First-principles data

Q: What does TPSS give for CrPdO2 in C2/m ((001) in-plane biaxial strain of +2%)?
A: The DOS within ~0.4 eV of EF is 0.216 states/eV per atom and the maximum local spin moment is 2.654 μ_B.
Measurements on CrPdO2 (R-3m) find an ordered moment of 2.2 μB (for Cr, at 2 K, by neutron diffraction, on a single crystal).

Q: What does r2SCAN meta-GGA give for Al2Sc5P7 in C2/m?
A: The mean P-site bond distance (CN = 6) is 2.631 Å.

Task: estimate the GGA-PBEsol result for Ga2InAl3N6 in P3m1 (fixed Sc3InGa2N6 cell).
Answer: calculated band-gap energy 0.81 eV

Q: What does PBE+D3(BJ) give for ReMoS4 in Pm (-1% axial strain in the [100] direction)?
A: The DOS within ~0.2 eV of EF is 0.467 states/eV per atom, the strain energy is 0.857 meV atom⁻¹ and the uniaxial stress (tension positive) is -1.490 GPa.

Task: estimate the GGA-PBEsol result for Pt3TiSi3Ge in Pm (+2% axial strain in the [010] direction).
Answer: maximum distance from Ti to its first-shell neighbors 2.945 Å and strain averaged over the two transverse directions -0.688 %

Q: What does PBE+D3 give for Ga6PSb5 in Cm?
A: The calculated band-gap energy is 0.00 eV.

Task: estimate the r²SCAN+rVV10 result for TaBiBa2O6 in Pmm2.
Answer: average electron effective mass 1.12 m_0

Q: What does DFT-LDA give for cementite (Fe3C) in Pnma (-2% axial strain in the [001] direction)?
A: The net spin moment is 1.45 Bohr magnetons per atom.
In the lab, unstrained Fe3C (cementite, Pnma) shows a saturation moment per atom of 1.2 μB (291 K, average per Fe atom at 18 C).

Task: estimate the GGA-PBEsol result for Zr2PbBaO6 in Amm2.
Answer: maximum distance from O to its first-shell neighbors 2.189 Å

Q: What does r2SCAN meta-GGA give for SnHf3O8 in P-4m2?
A: The calculated Eg^dir is 2.987 eV.

Task: estimate the PBE+D3(BJ) result for WReS2Se2 in P3m1 (at 4.5 GPa).
Answer: atomic volume 17.2 Å3/atom

Q: What does r2SCAN meta-GGA give for LiPb in Amm2?
A: The calculated band-gap energy is 0.00 eV.